First-principles data

Q: What does DFT (PBEsol) give for dimolybdenum nitride (Mo2N) (I41/amd, tetragonal)?
A: The E_form is -0.41 eV/atom.
Experiment gives it a formation enthalpy of -81.89 kJ/mol (powder, 298 K, combustion calorimetry).

Q: What does r2SCAN+rVV10 give for GdAg3Br6 (C2, monoclinic)?
A: The volume is 28.0 Å³/atom.

Q: What does DFT (r2SCAN) give for the (110) surface of Mn2Fe3Al4 (C2/m, monoclinic)?
A: The E_surf is 1.76 J/m².

Q: What does r2SCAN, against HSE06's band edges give for Au on Cd's site in Cd2SnSiP4 (I-4)?
A: The donor ionisation energy (E_C − E_D) is 1.58 eV, the acceptor level above the VBM is 0.83 eV and the deepest defect level measured from the nearest band edge is 0.83 eV.

Q: What does DFT (r2SCAN) give for Tm7Ta8VC16 (P-1)?
A: The density is 12.01 g/cm³, the energy relative to competing phases is 37 meV/atom and the Fermi-level density of states is 0.21 per eV per atom.

Q: What does r2SCAN+rVV10 give for the (101) surface of C6H12O (Pc, monoclinic)?
A: The E_surf is 0.16 J/m².

Task: estimate the r2SCAN+rVV10 result for the (11-1) surface of ZrSnO4 (P2/c) (remark: about 0.5 eV less on a face of like energy).
Answer: semi-local DFT electron affinity (EA) 3.61 eV and ionization potential (semilocal DFT) 7.78 eV

Task: estimate the DFT (r2SCAN) result for Rh3CuZn4 (I4/mmm, tetragonal).
Answer: E_form -0.41 eV/atom

Q: What does DFT (r2SCAN) give for Tc7Fe3 (P21, monoclinic)?
A: The bulk modulus K is 248 GPa.

Task: estimate the r2SCAN+rVV10 result for the (100) surface of AgGa3(NO2)4(NO3)16 (P1, triclinic) (remark: perhaps lowered by a distortion).
Answer: E_surf 0.20 J/m²

Task: estimate the DFT (r2SCAN) result for the (010) surface of ScTi2N2 (C2/m) (slab: large).
Answer: meta-GGA (r2SCAN) adsorption energy for *F -2.637 eV

Q: What does DFT (r2SCAN) give for Tm2AlSi2 (Immm, orthorhombic)?
A: The volume is 19.4 Å³/atom.
In the lab, it shows a volume of 19.32 Å³/atom (diffraction).

Task: estimate the DFT (r2SCAN) result for Li2BaTe2 (I4/mmm, tetragonal).
Answer: calculated energy gap 1.72 eV

Q: What does DFT (r2SCAN) give for the (110) surface of WMn2B4 (Immm)?
A: The WF is 4.73 eV.

Q: What does DFT (r2SCAN) give for the (10-13) surface of Mn3Ir (P63/mmc)?
A: The E_surf is 1.93 J/m².

Task: estimate the DFT (r2SCAN) result for Sc4SbTe3 (P63/mmc).
Answer: E_form -1.31 eV/atom

Task: estimate the DFT (r2SCAN) result for geikielite (MgTiO3) (R-3).
Answer: electronic dielectric permittivity ε_el (r2SCAN meta-GGA) 4.38

Task: estimate the r2SCAN+rVV10 result for HgCd2Se3 (Cc, monoclinic).
Answer: volume 28.6 Å³/atom

Q: What does DD-r2SCANH with spin-orbit coupling give for RbScO2 (P63/mmc, hexagonal)?
A: The calculated energy gap is 6.31 eV.

Q: What does DFT (r2SCAN) give for the (110) surface of Cu3NbSe2S2 (Cmm2, orthorhombic) (remark: may be polar)?
A: The E_surf is 0.67 J/m².

Task: estimate the hybrid DFT (HSE06) result for ordered Sr0.8Ca0.2Cl2 (R-3m, rhombohedral).
Answer: E_form -2.64 eV/atom

Task: estimate the HSE06, as a correction to r2SCAN+rVV10 result for the (100) surface of ordered In0.875Ga0.125As (P-4m2, tetragonal).
Answer: ionisation potential at the HSE06 level 5.15 eV and EA (HSE06, most stable surface) 4.47 eV

Task: estimate the DFT (r2SCAN) result for Tc3Pd (P63/mmc).
Answer: volume 14.3 Å³/atom

Task: estimate the DFT (r2SCAN) result for Ti5P3 (P63/mcm, hexagonal).
Answer: density 4.77 g/cm³, energy relative to competing phases 33 meV/atom, cohesive energy E_c 5.40 eV/atom and Fermi-level density of states 0.87 per eV per atom
In the lab, it shows a density of 4.82 g/cm³ (X-ray).